First-principles data

DFT (LDA) run on GaAl3N4 (P-43m, No. 215) finished: theoretical VBM–CBM gap = 3.40 eV [experimental value: Al0.75Ga0.25N (alloy, wurtzite, P63mc): band gap = 5.25 eV (film, 300 K, deep-UV photoluminescence)]
DD-r²SCANH run on Ca4SnGeS6 (C2/m, No. 12) finished: theoretical VBM–CBM gap = 2.18 eV
HSE06+D3 run on hexaiodobenzene (C6I6) finished: theoretical VBM–CBM gap = 2.13 eV
DFT (PBEsol) run on TaNb3AsP3 (Cm, No. 8), (001) in-plane biaxial strain of -4.5%, no out-of-plane cell relaxation finished: theoretical VBM–CBM gap = 0.00 eV
DFT (r2SCAN) run on Y3ScBi4O12 (Pm, No. 6) finished: theoretical VBM–CBM gap = 2.69 eV
hybrid DFT (HSE06) run on Ir3PdNi4 (Pmm2, No. 25), using the Co3PdNi4 cell parameters finished: theoretical VBM–CBM gap = 0.00 eV
CAM-B3LYP run on K2Ba2SbBi (P4mm, No. 99) finished: theoretical VBM–CBM gap = 3.37 eV
hybrid DFT (HSE06) run on LaLuCu2O6 (R32, No. 155), under 8 GPa finished: theoretical VBM–CBM gap = 0.00 eV
BLYP run on Ag3Cu4 (I4/mmm, No. 139), (001) plane strained biaxially by -3% finished: theoretical VBM–CBM gap = 0.00 eV
SOGGA11 run on C6H4N2Se (P21/c, No. 14) finished: theoretical VBM–CBM gap = 3.47 eV
DFT (r2SCAN) run on NbMoWReSe8 (Pmm2, No. 25), (010) plane strained biaxially by -0.75% finished: theoretical VBM–CBM gap = 0.00 eV
HSE06+D3(BJ) run on PdGeSe4 (P2/m), +2% biaxial strain in the (100) plane finished: theoretical VBM–CBM gap = 0.00 eV
DFT (PBEsol) run on LaZnPO (R-3m, No. 166) finished: theoretical VBM–CBM gap = 1.16 eV [experimental value: LaZnPO (P4/nmm): band gap = 1.5 eV (approximate)]
hybrid DFT (HSE06) run on BeCdHgS3 (Cm, No. 8) finished: theoretical VBM–CBM gap = 2.14 eV
DFT (LDA) run on Pb2SeTe, isolated sheet finished: theoretical VBM–CBM gap = 0.78 eV
evGW0@r²SCAN run on MgBeZn4S6 (Cm, No. 8), +1% uniaxial strain parallel to [100] finished: theoretical VBM–CBM gap = 4.41 eV